Simulation summary

| Compound | Symmetry | System | Method | Remark | Result | experiment |
|---|---|---|---|---|---|---|
| In2GaAsSb2 | P3m1 | +2% uniaxial strain along [1-100] | GGA-PBE | - | ⟨ε_⊥⟩ -0.522 % | - |
| cubic potassium metaniobate | - | under biaxial strain of -0.75% in the (110) plane | GGA-PBEsol | - | atomic volume 12.7 Å³/atom | unstrained KNbO3 (P4mm): volume 12.98 Å³/atom (diffraction) |
| rock-salt VC | Fm-3m | - | SCAN | - | bulk modulus B_0 337 GPa | - |
| tetragonal Ba3Hf3Al2As2 | P-4m2, tetragonal | - | GGA-PBE | - | density 5.218 g/cm^3; average distance from each atom to its closest neighbor 2.911 Å; cell length a 4.735 Å; c-axis lattice parameter 16.34 Å; mean first-shell distance at the As site 2.565 Å | - |
| monoclinic ZrTiNb2N4 | C2/m, monoclinic | -1% strain applied along the [100] axis | GGA-PBE | - | calculated E_gap 0.00 eV | - |
| VSn2S6 | - | freestanding sheet, strained +2% along both in-plane axes | MS2 | doubtful | DOS within ~0.2 eV of E_F 0.332 states/eV per atom | - |
| tetragonal VWGe2Si2 | P4/mmm, tetragonal | under biaxial strain of -2% in the (001) plane | r²SCAN | - | DOS within ~0.2 eV of E_F 0.310 states/eV per atom; strain energy per atom 15.10 meV atom⁻¹; average of the two in-plane principal stresses (tension taken as positive) -8.829 GPa | - |
| orthorhombic YBi2 | Cmce, orthorhombic | - | GGA-PBE | - | longest center-to-vertex distance in the Y coordination polyhedron 3.492 Å | - |
| monoclinic CoCu | C2/m, monoclinic | - | GGA-PBE | - | shortest Cu–neighbor distance in the first coordination shell 2.458 Å; longest center-to-vertex distance in the Cu coordination polyhedron 2.646 Å | - |
| tetragonal disodium acetylide (NaC) | I4_1/acd, tetragonal | - | SevenNet-l3i5 (machine-learned potential) | - | atomic volume 18.2 Å³/atom | volume 18.12 Å³/atom (diffraction) |
| MnBi2Te4 | - | freestanding sheet | PET-OMat-S (machine-learned potential) | - | lowest zone-center optical phonon frequency (negative if imaginary) 21.96 cm⁻¹ | - |
| hcp copper | P6_3/mmc, hexagonal | under biaxial strain of -0.8% in the (0001) plane | MEAM (force field) | - | atomic volume 11.7 Å³/atom | unstrained Cu (Fm-3m): volume 11.81 Å³/atom (diffraction) |
| vanadium(IV) selenide (VSe2) | - | freestanding sheet | PET-OMat-S (machine-learned potential) | - | ΔH_f -0.70 eV per atom | - |
| AlB2N3 | Fmm2 | - | rev-vdW-DF2 | - | CBM effective mass 0.50 m₀ | - |
| 3R-copper(I) aluminate | - | under biaxial strain of -0.8% in the (0001) plane | GGA-PBEsol | - | atomic volume 9.8 Å³/atom | unstrained CuAlO2 (R-3m): volume 10.04 Å³/atom (diffraction) |
| rhombohedral CdZnSi2O6 | R3, rhombohedral | - | GGA-PBEsol | - | calculated lowest direct bandgap 3.161 eV | - |
| BaGaSnH | P3m1 | - | GGA-PBE | - | ΔH_f -0.52 eV per atom | - |
| hexagonal Fe2Se3O9 | P6_3/m, hexagonal | +3% strain applied along the [0001] axis | r²SCAN | not the ground state; doubtful | directionally averaged hole effective mass (harmonic mean) 3.304 m₀ | - |
| 2H-SiC | P63mc | started as wurtzite | PET-OMAD-S (machine-learned potential) | - | relative energy E_rel (reference: R3m structure) 3.69 meV atom⁻¹ | - |
| monoclinic Ag3CuNi2Sn2 | Pm, monoclinic | under biaxial strain of +1% in the (001) plane | GGA-PBEsol | - | calculated E_gap 0.00 eV | - |
| MgZrRuIn | F-43m | - | GGA-PBEsol | - | atomic volume 18.1 Å³/atom | - |
| monoclinic Ta2Nb3TiC6 | Pm, monoclinic | ε = -3.6% along [010], all other strain components zero | PET-OMat-S (machine-learned potential) | - | strain energy per atom 24.67 meV atom⁻¹; longitudinal stress in uniaxial tension (+) or compression (−) -20.58 GPa | - |
| TaIrCoAl | P4mm | - | GGA-PBEsol | - | ΔH_f -0.60 eV per atom | - |
| zinc monoxide (ZnO) | - | - | PBE+U | - | directionally averaged hole effective mass (harmonic mean) 0.612 m₀ | hole mass 0.59 m_e (wurtzite) |
| monoclinic Ti8Si5Ge3 | C2/m, monoclinic | - | RPBE | doubtful: the average over energy may be far from the value at the Fermi level itself, and can even change the other way | DOS within ~0.4 eV of E_F 0.590 states/eV per atom | - |
| ZrWSn2S4 | P-6m2 | +2.25% biaxial strain in the (0001) plane, other dimensions held | rev-vdW-DF2 | - | DOS within ~0.2 eV of E_F 0.360 states/eV per atom; strain energy per atom 11.76 meV atom⁻¹; average of the two in-plane principal stresses (tension taken as positive) 3.770 GPa | - |
| monoclinic NaZnO4 | P2/m, monoclinic | +1.5% strain applied along the [010] axis | PET-OMat-S (machine-learned potential) | - | atomic volume 11.4 Å³/atom | - |
| monoclinic Li2TaSbN4 | C2/m, monoclinic | - | GGA-PBE | doubtful | directionally averaged hole effective mass (harmonic mean) 0.960 m₀ | - |
| monoclinic Sr2SbVO6 | Pm, monoclinic | +1% strain applied along the [100] axis | GGA-PBE | doubtful: the k-mesh, or the interpolation on it, may be too coarse | magnetic moment per atom 0.07 Bohr magnetons per atom | - |
| CuSnP2 | I-42d | - | GGA-PBE | - | atomic volume 22.0 Å³/atom | - |
| rock-salt sodium iodide | - | under biaxial strain of +0.8% in the (110) plane | HSE06@PBE | - | calculated E_gap 4.59 eV | unstrained NaI (rock salt, Fm-3m): band gap 5.9 eV (mostly low-temperature values) |
| hexagonal diamond elemental silicon | - | - | PET-OMAD-S (machine-learned potential) | - | arithmetic mean of the Voigt and Reuss shear moduli 49.81 GPa; E_VRH 125.1 GPa; relative energy E_rel (reference: Cmcm structure) -88.33 meV atom⁻¹; VRH Poisson's ratio 0.256; empirically predicted hardness H_V 7.521 GPa; polycrystalline P-wave velocity 8.076 km s⁻¹ | Si (Fd-3m): Young's modulus 169 GPa (single crystal, bulk crystal), Poisson's ratio 0.27 (298 K), longitudinal speed of sound 9 km/s (293 K); Si (diamond, Fd-3m): shear modulus 67 GPa (298 K, in the (111) plane), Knoop hardness 1150 kgf/mm² (300 K) |